DFT-PBEsol gives TaWCN (space group Pmm2, no. 25) a density of states within about 0.4 eV of the Fermi level of 0.119 states/eV per atom.

In experiments on MgO (Fm-3m), the volume is 9.34 Å³/atom (300 K, diffraction). PET-MAD-S 1.6 (machine-learned potential) predicts that B3 MgO has a volume of 11.9 Å³ per atom.

DFT-HSE06 predicts that a two-dimensional crystal of Sb$_2$Se$_2$Te has a calculated smallest direct gap of 1.354 eV.

DFT-PBE predicts that CoNiCu$_2$ (space group P4mm, no. 99) has a net moment of 0.53 μB per atom.